Computed values

[r²SCAN+U] zircon-type LuCrO4: largest atomic magnetic moment = 0.81 μB, magnetisation μ_0M = 0.15 T, magnetic energy difference ΔE = E_other − E_FM (lowest-energy other order) = 6 meV per magnetic atom
[r²SCAN+rVV10] RbUO3 in Pm-3m: largest atomic magnetic moment = 0.93 μB, magnetisation μ_0M = 0.00 T, magnetic energy difference ΔE = E_other − E_FM (lowest-energy other order) = -15 meV per magnetic atom; vs experiment: ordered moment = 0.2 μB (for U, low-temperature neutron powder diffraction)
[DFT-r2SCAN] kesterite Ag2ZnSnTe4(2 1 3) slab (remark: may be polar): surface energy = 0.36 J m-2
[DFT-r2SCAN] Ga8O5(BO4)(BO3)3 in Cm, (010) surface: surface energy = 1.30 J m-2
[DFT-HSE06] cubic La2O3 in Ia-3: formation energy from the elements = -3.53 eV/atom; vs experiment: La2O3 (hexagonal, P-3m1): formation enthalpy = -428.7 kcal/mol (298.15 K)
[DFT-r2SCAN] ScAsS in No. 62, temperature: 300: τ_4ph⁻¹/τ_tot⁻¹ for heat-carrying modes (r2SCAN-BTE, T = 300 K) = 13.8 %, phonon mean free path at 50% cumulative lattice thermal conductivity at room temperature (BTE, r2SCAN) = 15.2 nm
[DFT-r2SCAN] DyNiZn(10-10) slab in No. 189, no spin: surface energy = 1.43 J m-2
[r²SCAN+U] Sr5Cu2O8 in No. 139: K_0 = 106 GPa
[DFT-r2SCAN] Ga4As3N in No. 215: K_0 = 88 GPa
[DFT-r2SCAN] Y4Pd3Al16(1 1 0) slab in No. 123: surface energy = 1.39 J m-2
[DFT-HSE06] Bi2O2(C4O4) in No. 12: calculated band gap = 3.45 eV
[DFT-HSE06] FeTi2O5 (ferrous dititanate) in No. 63 (remark: without scattering by spins): a-axis lattice thermal conductivity at room temperature (BTE, HSE06) = 7.96 W/m·K, lattice thermal conductivity along the b axis at room temperature from the Boltzmann transport equation with HSE06 = 6.96 W/m·K, phonon thermal conductivity along c at room temperature from Boltzmann transport calculations with the HSE06 hybrid functional = 6.82 W/m·K, directionally averaged lattice thermal conductivity κ_L of the isotopically pure crystal at room temperature from the HSE06 phonon BTE = 7.26 W/m·K, lattice thermal conductivity along the most conductive direction at room temperature from the Boltzmann transport equation with HSE06 = 7.96 W/m·K